{"compound": "BiCrS2Br2", "space_group": "Pmm2", "method": "DFT-r2SCAN", "density of states within about 0.2 eV of the Fermi level [states/eV per atom]": 0.173, "spin polarisation near the Fermi level [%]": 99.36, "largest spin moment on one atom [μB]": 3.125}
{"compound": "chalcopyrite silver aluminum telluride", "system": "+1.5% uniaxial strain along [100]", "method": "DFT (LDA)", "remark": "without LO-TO splitting", "highest zone-center phonon frequency [cm⁻¹]": 315}
{"compound": "HfTi3O8", "space_group": "C222", "method": "GFN1-xTB (tight binding)", "remark": "doubtful", "mean electron effective mass [electron masses]": 1.19}
{"compound": "hexagonal titanium diboride", "system": "at 8 GPa", "method": "CHGNet 0.3.0 (machine-learned potential)", "lowest optical phonon at the zone centre (negative if imaginary) [cm⁻¹]": 247.1}
{"compound": "zinc oxide (ZnO)", "space_group": "F-43m", "method": "rigid-ion Morse (force field)", "volume [Å³ per atom]": 11.7, "lab value": "ZnO (P63mc): volume = 11.90 Å³/atom (298 K, diffraction)"}
{"compound": "rhombohedral lanthanum aluminate", "system": "+3% biaxial strain in the (11-20) plane", "method": "CHGNet 0.3.0+D3(BJ) (machine-learned potential)", "volume [Å³ per atom]": 11.3, "lab value": "unstrained LaAlO3 (R-3c): volume = 11.05 Å³/atom (diffraction)"}
{"compound": "Ga7BAs8", "space_group": "Pm", "method": "MACE-MPA-0 (machine-learned potential)", "volume [Å³ per atom]": 22.5}
{"compound": "NbWMo3", "space_group": "Fmm2", "system": "+2% biaxial strain in the (001) plane, other dimensions held", "method": "revPBE", "density of states within about 0.2 eV of the Fermi level [states/eV per atom]": 0.537, "mean in-plane stress, positive in tension [GPa]": 10.18}
{"compound": "CsRbMg2I6", "space_group": "P-6m2", "method": "DFT-PBE", "mean electron effective mass [electron masses]": 0.60}
{"compound": "SrTiO3", "space_group": "P4mm", "method": "DFT-PBEsol", "lowest optical phonon at the zone centre (negative if imaginary) [cm⁻¹]": -44.39}
{"compound": "AuGaPAs", "space_group": "Pmm2", "method": "PET-OMat-S (machine-learned potential)", "shear modulus (Hill average) [GPa]": 15.60, "Young's modulus (Hill average) [GPa]": 43.47, "Poisson's ratio (Hill average)": 0.394, "longitudinal speed of sound in a polycrystal [km/s]": 3.601, "transverse speed of sound in a polycrystal [km/s]": 1.509, "elastic Debye temperature [K]": 179.8}
{"compound": "zirconium germanate (ZrGeO4)", "space_group": "Cmmm", "method": "DFT-PBEsol", "volume [Å³ per atom]": 11.1, "lab value": "ZrGeO4 (I41/a): volume = 10.41 Å³/atom (diffraction)"}